| compound | space group | lab value | functional | V/N [A^3/atom] |
|---|---|---|---|---|
| HgPo | Pnnm, no. 58 | HgPo (Fm-3m): volume 30.52 Å³/atom (diffraction) | r²SCAN+rVV10 | 35.5 |
| 2H-VTe$_2$ | - | VTe2 (C2/m): volume 24.47 Å³/atom (diffraction) | r²SCAN+D4 | 26.4 |
| KMgPO$_4$ | Pna2$_1$, no. 33 | - | r2SCAN | 14.8 |
| WOs$_2$Al$_3$Ge$_2$ | P4/mmm, no. 123 | - | r2SCAN | 14.2 |